First-principles data

compound & symmetry & case & method & remark & result & experimental value \\
\hline
Ag1 Al1 S1 Se1 & I2$_{1}$2$_{1}$2$_{1}$ & substitutional Ge impurity at the Al site, on 1 of 8 sublattice sites & MACE-MPA-0 (machine-learned potential) & - & substitutional energy 2.37 eV & - \\
Ag1 F4 Pd1 & P2$_{1}$/c & (001)-oriented surface, 5.6 Å slab & PBEsol+DMFT & - & largest long-lived d-shell local moment in the paramagnetic state 1.012 Bohr magnetons; largest equal-time local magnetic moment of any d shell 1.223 Bohr magnetons & - \\
Bi2Sb2S3Te3 & - & sheet & HSE12 & - & theoretical largest energy gap near the Fermi level 0.617 eV; theoretical gap between the highest occupied and lowest unoccupied levels 0.617 eV & - \\
ordered AlP$_{0.5}$As$_{0.5}$ & R$\bar{3}$m & (11$\bar{2}$0)-oriented surface, 3.6 Å slab & r²SCAN+D4 & - & E$_{vac}$ − E$_{CBM}$ 4.27 eV & - \\
Ta3W5C3N5 & Pm & neutral N vacancy (site 3 of 5), 32-atom cell, from the pure elements & hybrid DFT (HSE06) & doubtful: it includes the strain energy of another functional's geometry & energy of formation 1.51 eV & - \\
LaRhAsO & P4/nmm & (100) surface, 6.1 Å film & DFT (LDA) & - & theoretical bandgap 0.00 eV & - \\
Be1 S2 Zn1 & Pmc2$_{1}$ & (010)-oriented surface, 18.8 Å slab & hybrid DFT (HSE06) & - & theoretical smallest direct gap 4.284 eV & - \\
Mo3 Ta4 & R3m & substitutional Nb impurity at the Mo site (next to 1 Mo and 7 Ta), on 1 of 12 sublattice sites & hybrid DFT (HSE06) & - & density of states N(E) averaged over approximately E$_{F}$ ± 0.4 eV 0.757 states/eV per atom & - \\
Ca3 Ga2 O6 & I4/mmm & (101)-oriented surface, 3.7 Å slab & PET-OMAD-S (machine-learned potential) & - & surface energy per unit area 0.85 J/m² & - \\
Hf2RhAl3 & R-3m & Ge substituting for Al, 8.33% Ge & DFT-PBEsol & - & density of states N(E) averaged over approximately E$_{F}$ ± 0.4 eV 0.752 states/eV per atom & - \\
Zr3AlN & Cmcm & (110) surface, 6.4 Å film & hybrid DFT (HSE06) & doubtful: it includes the strain energy of another functional's geometry & surface energy per unit area 2.20 J/m² & - \\
In6 Pt1 Sr2 & P$\bar{3}$m1 & (10$\bar{1}$0)-oriented surface, 11.4 Å slab & hybrid DFT (HSE06) & doubtful & density of states N(E) averaged over approximately E$_{F}$ ± 0.2 eV 0.385 states/eV per atom & - \\
thortveitite (Sc$_{2}$Si$_{2}$O$_{7}$) & C2/m & substitutional Cr impurity at the Si site, on 1 of 8 sublattice sites & DFT-PBEsol & - & substitutional energy 3.55 eV & - \\
Sc1 Se7 Y4 & Cm & - & SOGGA & - & density of states N(E) averaged over approximately E$_{F}$ ± 0.4 eV 0.245 states/eV per atom & - \\
As1 Nb1 Ni1 & Pnma & (001)-oriented surface, 14.4 Å slab & BLYP & - & density of states N(E) averaged over approximately E$_{F}$ ± 0.2 eV 0.554 states/eV per atom & - \\
tetradymite-type Bi$_{2}$Se$_{2}$Te & - & - & HSE06+D3 & - & theoretical largest energy gap near the Fermi level 1.360 eV; theoretical gap between the highest occupied and lowest unoccupied levels 1.360 eV & Bi2Se2Te (alloy, R-3m): band gap = 0.25 eV (ARPES at 10-80 K) \\
As1 La8 Si5 & I$\bar{4}$ & neutral B interstitial, vs. pure elements, 28 atoms/cell & DFT (r2SCAN) & - & energy of formation 0.63 eV & - \\
olivine CoPO$_{4}$ & - & - & LAK & not the ground state & maximum local spin moment 3.150 Bohr magnetons & ordered moment = 3.1 μB (for Co, neutron powder diffraction) \\
Cu1 Se1 Sr1 Te2 Y1 & Cmcm & substitutional Bi impurity at the Te site, on 1 of 12 sublattice sites & DFT (r2SCAN) & - & theoretical largest energy gap near the Fermi level 0.617 eV; theoretical gap between the highest occupied and lowest unoccupied levels 0.000 eV & - \\
Ga5Al3P5As3 & P1 & neutral Ga vacancy (site 2 of 5), 32-atom cell & DFT-PBEsol & doubtful: the moment doesn't fit the electron count, so bands are partly filled on this k-mesh & total magnetic moment per cell 0.556 Bohr magnetons; maximum local spin moment 0.100 Bohr magnetons & - \\
Ni1 P1 Rh1 & P$\bar{6}$2m & (10$\bar{1}$0)-oriented surface, 5.1 Å slab & DFT (r2SCAN) & - & surface energy per unit area 1.67 J/m² & - \\
VIr8 & - & (110) film, about 11 Å thick ({100} on the underlying cubic axes), with Rh for the outermost Ir & DFT-PBEsol & - & density of states N(E) averaged over approximately E$_{F}$ ± 0.2 eV 1.159 states/eV per atom & - \\
Ti4NbCN4 & R3m & neutral Nb vacancy, 40-atom cell & hybrid DFT (HSE06) & - & density of states N(E) averaged over approximately E$_{F}$ ± 0.4 eV 0.267 states/eV per atom & - \\
Al5 Co6 Ge1 & Cmmm & (010)-oriented surface, 6.0 Å slab & DFT (r2SCAN) & doubtful & surface energy per unit area 2.21 J/m² & - \\